Computed values

Task: estimate the r²SCAN+D3 result for natisite-type Li2TiGeO5.
Answer: volume per atom 10.6 Å³/atom

Task: estimate the B3LYP result for BaCuB2O5 (space group #5).
Answer: Cu spin moment 0.72 Bohr magnetons

Q: What does DFT-PBE give for RbAuI3 (space group C2/m)?
A: The calculated smallest direct gap is 0.97 eV.

Task: estimate the BEEF-vdW result for monoclinic arsenic telluride.
Answer: stiffness matrix element C33 27.2 GPa, stiffness matrix element C44 23.6 GPa and stiffness matrix element C66 5.8 GPa

Q: What does PBE+U give for HgCr2S4 (mercury chromium sulfide) (space group #227)?
A: The magnetization M is 0.86 μB/atom.
In experiments on HgCr2S4 (Fd-3m), the saturation moment per atom is 0.757 μB (spinel, 4 K).

Q: What does RPBE give for Gd4GaSbS9 (space group #41)?
A: The calculated smallest direct gap is 1.42 eV.
Measurements on it find a band gap of 2.41 eV (orthorhombic).

Task: estimate the r²SCAN+rVV10 result for rock-salt europium monoxide.
Answer: heat of formation -3.12 eV/atom
In the lab, it shows a formation enthalpy of -592 kJ/mol, or -3.068 eV/atom (298 K).

Task: estimate the PBE0 result for C-type dysprosium oxide (remark: 4f levels left out).
Answer: calculated smallest direct gap 6.22 eV
In experiments on it, the band gap is 5.0 eV.

Task: estimate the DFT-r2SCAN result for hexagonal InGaO3 (space group P63/mmc).
Answer: heat of formation -1.96 eV/atom

Task: estimate the r²SCAN+D4 result for Ti2AlN MAX phase.
Answer: compression modulus 171 GPa
When it is measured, the bulk modulus is 169 GPa (powder, synchrotron X-ray diffraction in a diamond anvil cell to about 50 GPa).

Task: estimate the DFT (LDA) result for Mg2Si (magnesium silicide) (space group #225).
Answer: TO phonon frequency at Γ 287 cm⁻¹
As measured, it has a zone-centre TO phonon of 278 cm⁻¹ (infrared absorption maximum).

Q: What does BLYP give for L12 uranium trialuminide?
A: The volume per atom is 20.6 Å³/atom.
Measurements on UAl3 (Pm-3m) find a volume of 19.23 Å³/atom (diffraction).

Q: What does SCAN give for TlCr5Se8 (space group #12)?
A: The heat of formation is -0.79 eV/atom.

Task: estimate the revPBE+D3 result for Yb-211 (BaYb2CuO5).
Answer: volume per atom 13.4 Å³/atom
As measured, it has a volume of 13.28 Å³/atom (diffraction).

Task: estimate the r²SCAN-L result for B2 TiRu (space group #221).
Answer: volume per atom 14.6 Å³/atom
As measured, TiRu (Pm-3m) has a volume of 14.42 Å³/atom (diffraction).

Task: estimate the optB86b-vdW result for alpha-Sm (space group R-3m).
Answer: volume per atom 32.4 Å³/atom
Experimentally, it has a volume of 33.12 Å³/atom (diffraction).

Q: What does r²SCAN+rVV10, with PBEsol+U's ε∞ give for 6H-B Ba3NiSb2O9?
A: The static εr is 17.6.
As measured, Ba3NiSb2O9 (P63/mmc) has a static permittivity of 14 (ceramic, at 7.8 GHz).

Q: What does BLYP give for Au (gold)?
A: The volume per atom is 19.4 Å³/atom.
When it is measured, the volume is 16.88 Å³/atom (293 K, diffraction).

Q: What does revPBE+D3 give for triclinic silver dimolybdate?
A: The static εr is 18.8.
When it is measured, the static permittivity is 13.3 (ceramic, microwave, sintered at 460 C).

Task: estimate the rev-vdW-DF2 result for Bi7O5F11 (space group #5).
Answer: calculated energy gap 3.91 eV
Experimentally, it has a band gap of 4.05 eV (UV-vis diffuse reflectance).

Q: What does BLYP give for rock-salt ZrN (space group Fm-3m)?
A: The isotropic shear modulus is 136 GPa, the Young's modulus of a randomly oriented polycrystal is 341 GPa, the isotropic Poisson ratio ν is 0.255, the stiffness matrix element C11 is 471 GPa, the stiffness matrix element C12 is 112 GPa and the stiffness matrix element C13 is 112 GPa.
Experiment gives it a shear modulus of 157 GPa (cubic rocksalt), a Young's modulus of 392 GPa (polycrystal, sound velocity), a Poisson's ratio of 0.25, a C11 of 471 GPa (rock salt) and a C12 of 88 GPa (295 K, neutron scattering).

Task: estimate the B3LYP result for orthorhombic CsPbBr3 (space group Pnma).
Answer: heat of formation -1.50 eV/atom

Q: What does HSEsol give for bixbyite In2O3 (space group Ia-3)?
A: The heat of formation is -1.72 eV/atom.
Measurements on it find a formation enthalpy of -925.79 kJ/mol (cubic, 298.15 K).

Task: estimate the BLYP result for BeAl6O10 (space group P21/c).
Answer: heat of formation -3.17 eV/atom
When BeAl6O10 (phase not stated) is measured, the formation enthalpy is -1344.9 kcal/mol (298 K).

Q: What does RPBE give for BiMnO3 (bismuth manganite) (space group #15)?
A: The unit-cell parameter a is 9.742 Å, the b-axis length is 5.720 Å, the lattice constant c is 9.925 Å and the lattice parameter β is 109.60 degrees.
In the lab, BiMnO3 (C2/c) shows a = 9.569, b = 5.602, c = 9.879 Å (single crystal, 4.8 K, single-crystal X-ray diffraction, on the paper's own axes).

Task: estimate the DFT-HSE06 result for half-Heusler HfPdSn.
Answer: heat of formation -0.86 eV/atom

Q: What does r²SCAN+rVV10 give for braunite Mn7SiO12?
A: The magnetization M is 1.45 μB/atom.

Task: estimate the PBE0 result for β-AgI (space group P63mc) (on the r2SCAN+rVV10 structure).
Answer: calculated smallest direct gap 3.19 eV
Experimentally, it has a band gap of 2.8 eV.

Q: What does AM05 give for rock-salt silver bromide (space group #225)?
A: The volume per atom is 23.2 Å³/atom.
Experimentally, AgBr (Fm-3m) has a volume of 24.07 Å³/atom (diffraction).

Task: estimate the HSE06+D3 result for A15 trimolybdenum silicide (space group #223).
Answer: stiffness matrix element C33 590 GPa, stiffness matrix element C44 142 GPa and stiffness matrix element C66 142 GPa
Experimentally, it has a C44 of 130 GPa (single crystal, nanoindentation).

Q: What does DFT-PBE give for K2SO4 (potassium sulfate) (space group #62)?
A: The unit-cell parameter a is 7.606 Å, the b-axis length is 5.882 Å and the lattice constant c is 10.274 Å.
In experiments on K2SO4 (Pnma), a = 7.422, b = 5.723, c = 9.998 Å (15 K, diffraction, on the paper's own axes).

Q: What does BLYP give for PbFCl-type strontium fluorochloride?
A: The stiffness matrix element C33 is 54.9 GPa, the stiffness matrix element C44 is 21.6 GPa and the stiffness matrix element C66 is 23.0 GPa.
In experiments on SrClF (P4/nmm), the C33 is 76.8 GPa (ultrasonic and Brillouin scattering), the C44 is 28.7 GPa (ultrasonic and Brillouin scattering) and the C66 is 31.5 GPa (ultrasonic and Brillouin scattering).